Simulation summary

Within DFT (r2SCAN), Rh2Te (space group Cmcm) is found to have a formation energy of -0.22 eV atom⁻¹.
AlB2-type YB2 was studied in DFT (PBE), where its formation energy equals -0.58 eV atom⁻¹.
Within r2SCAN+rVV10, Cs3YAs2 (space group Ibam) is found to have a formation energy of -0.90 eV atom⁻¹.
BaCaO2 (space group P63mc) was studied in DFT (r2SCAN), where its formation energy equals -2.81 eV atom⁻¹.
Y2CoGe6 (space group Amm2) was studied in DFT (r2SCAN), where its formation energy equals -0.47 eV atom⁻¹.
Within r2SCAN+rVV10, Pb2Cd3Cl2F8 (space group I4/mmm) is found to have a formation energy of -2.34 eV atom⁻¹.
Within DFT (r2SCAN), RbYO2 (space group I-42d) is found to have a formation energy of -2.81 eV atom⁻¹.
Within DFT (r2SCAN), Hg2AsCl2 (space group P21/c) is found to have a formation energy of -0.57 eV atom⁻¹.
Within r2SCAN+rVV10, elpasolite Cs2NaScBr6 (space group Fm-3m) is found to have a formation energy of -2.04 eV atom⁻¹.
Within r2SCAN+rVV10, In3SnBr5 (space group P21/m) is found to have a formation energy of -0.75 eV atom⁻¹.
Within r2SCAN+D4, GeS2 (space group P42/nmc) is found to have a formation energy of -0.37 eV atom⁻¹. In experiments on GeS2 (P21/c), the formation enthalpy is -125 kJ/mol (at 298 K, by fluorine bomb calorimetry).
Within DFT (r2SCAN), SrBe2N2 (space group I4/mcm) is found to have a formation energy of -1.22 eV atom⁻¹.